Simulation summary

compound & space group & case & observed & theory & remark & result \\
\hline
trigonal BaSi$_{2}$ & - & -1.5% isotropic strain within the (0001) plane & - & DFT-PBEsol & - & resistivity from phonons at 300 K (in the basal plane) 22.13 μΩ cm; resistivity from phonons at 300 K (along c) 38.05 μΩ cm; electron-phonon coupling constant λ 0.375; electrons' mean free path at 300 K 8.620 nm \\
monoclinic NbScO$_{4}$ & C2/m & - & - & DFT (LDA) & - & volume 13 Å³ per atom \\
monoclinic Nb$_{2}$InLuO$_{8}$ & Cm & - & - & MACE-MPA-0 (machine-learned potential) & - & bulk modulus 133 GPa \\
TiNbRu4Rh2Al4 & C2/m & - & - & rev-vdW-DF2 & - & density of states within about 0.4 eV of the Fermi level 0.309 states/eV per atom; energy of mixing from TiRu2RhAl2 and NbRu2RhAl2 in the Cmmm structure -8.821 meV/atom \\
cubic Ga$_{2}$Cd$_{6}$N & Fm$\bar{3}$m & - & - & DFT (LDA) & without LO-TO splitting & highest zone-center phonon frequency 333 cm⁻¹ \\
monoclinic AgYSeS & Cm & - & - & DFT-PBEsol & - & hole mass (harmonic mean over directions) 0.421 m_e; shear modulus (Hill average) 21.04 GPa; Young's modulus (Hill average) 55.68 GPa; highest zone-centre vibration of the computed cell 279.6 cm⁻¹; energy of mixing from YAgS2 and YAgSe2 in the C2/m structure 8.473 meV/atom; Poisson's ratio (Hill average) 0.323 \\
hexagonal Hf$_{2}$CSb & P6$_{3}$/mmc & - & - & MACE-MPA-0 (machine-learned potential) & - & bulk modulus 174 GPa \\
cubic InP & F$\bar{4}$3m & -1% isotropic strain within the (110) plane & unstrained InP (F-43m): volume 25.03 Å³/atom (diffraction) & CHGNet 0.3.0 (machine-learned potential) & - & volume 26 Å³ per atom \\
tetragonal Hf$_{2}$Sb & I4/mmm & - & - & r²SCAN+SOC & - & volume 22 Å³ per atom \\
hexagonal TiS$_{2}$ & P6$_{3}$mc & +0.8% isotropic strain within the (0001) plane & unstrained TiS2 (C6, P-3m1): optical gap 0.7 eV (298 K, Ti1+xS2, x near 0) & rVV10 & doubtful: the gap is so narrow that the bands may be crossed or inverted & calculated band gap 0.1 eV \\
monoclinic NbP$_{2}$ & C2/m & - & - & optB88-vdW & - & volume 16 Å³ per atom \\
rhombohedral RuSrBa$_{2}$Se$_{6}$ & R$\bar{3}$ & - & - & PBEsol+SOC & - & net magnetic moment 0.2 μB per atom \\
tetragonal CdLiPO$_{4}$ & I$\bar{4}$ & - & - & AFQMC & - & cohesive energy 4.712 eV/atom \\
rhombohedral VScN$_{2}$ & R$\bar{3}$m & - & - & DFT-r2SCAN & - & volume 10 Å³ per atom \\
tetragonal AuMgBa & P4/nmm & - & - & DFT-PBEsol & - & density of states within about 0.2 eV of the Fermi level 0.735 states/eV per atom; shear modulus (Hill average) 10.52 GPa; Young's modulus (Hill average) 27.74 GPa; elastic constant C11 51.76 GPa; elastic constant C12 26.89 GPa; elastic constant C13 22.28 GPa \\
rhombohedral Ti$_{2}$CAs & R3m & - & - & SevenNet-0 (machine-learned potential) & - & formation energy -1.0 eV per atom \\
monoclinic NbTlOBr$_{4}$ & C2 & strained +3.6% in shear between [010] and [100] & - & DFT-HSE06 & - & calculated smallest direct gap 2.103 eV \\
orthorhombic IrGe$_{2}$ & Pnnm & - & - & DFT (LDA) & - & volume 17 Å³ per atom \\
rhombohedral InPd & R$\bar{3}$m & - & - & AM05 & - & density of states within about 0.2 eV of the Fermi level 0.395 states/eV per atom; mean Fermi velocity 8.166 10⁵ m/s; Drude plasma energy (mean over directions) 6.946 eV; Drude plasma energy (in the basal plane) 6.174 eV; Drude plasma energy (along c) 8.276 eV; resistivity times mean free path, ρλ (mean over directions) 10.25 10⁻¹⁶ Ω m² \\
orthorhombic FeReB$_{2}$ & Amm2 & - & - & DFT-HSE06 & doubtful & formation energy -0.2 eV per atom \\
trigonal LaSr & P$\bar{3}$m1 & at the lattice parameters of CaLa & - & DFT-PBEsol & - & resistivity times mean free path, ρλ (along c) 19.03 10⁻¹⁶ Ω m² \\
trigonal ordered Ba$_{0.5}$Sr$_{0.5}$CuAs & P$\bar{3}$m1 & at the lattice parameters of BaSrPt$_{2}$As$_{2}$ & - & DFT (LDA) & - & density of states within about 0.2 eV of the Fermi level 0.218 states/eV per atom \\
cubic PtTi$_{3}$N & Pm$\bar{3}$m & - & - & TPSS & - & density of states within about 0.2 eV of the Fermi level 0.743 states/eV per atom \\
hexagonal AlZn$_{2}$La$_{3}$Mg$_{3}$ & P$\bar{6}$2m & - & - & HSEsol & - & volume 25 Å³ per atom \\
orthorhombic Ti$_{2}$HfZr$_{3}$Ge$_{2}$Si & Amm2 & - & - & rMS-RPBEl & - & calculated band gap 0.0 eV \\
orthorhombic CdAg$_{2}$GeSe$_{2}$Te$_{2}$ & Fmm2 & at the lattice parameters of Ag$_{2}$CdSiSe$_{2}$Te$_{2}$ & - & HISS & - & calculated band gap 0.8 eV \\
rhombohedral MoTi$_{3}$C$_{3}$N & R3m & - & - & PET-OMat-S (machine-learned potential) & - & shear modulus (Hill average) 175.6 GPa; Young's modulus (Hill average) 432.7 GPa; elastic constant C11 499.1 GPa; elastic constant C12 146.2 GPa; elastic constant C13 164.4 GPa; elastic constant C33 477.4 GPa \\
ZnPbP2 & I-42d & +1% biaxial strain in the (001) plane & - & DFT-r2SCAN & - & lattice constant a 5.797 Å; lattice constant c 11.48 Å; density 5.760 g/cm³; mean distance to the nearest neighbour 2.448 Å; shortest distance from Pb to its first shell of neighbours 2.627 Å; longest distance from Pb to its first shell of neighbours 2.627 Å \\
ScSiTe3 & P-31m & - & - & r²SCAN+rVV10 & - & formation energy -0.8 eV per atom \\
trigonal Zn$_{2}$AgAu$_{2}$La & P$\bar{3}$m1 & - & - & WC & - & density of states within about 0.2 eV of the Fermi level 0.503 states/eV per atom \\
monoclinic Na$_{3}$Fr$_{2}$Cl$_{5}$ & C2/m & - & - & DFT-r2SCAN & - & volume 31 Å³ per atom \\
AlGaSTe2 & Cc & - & - & DFT-PBEsol & - & mean electronic relative permittivity 8.167; long-wavelength refractive index (mean over directions) 2.858 \\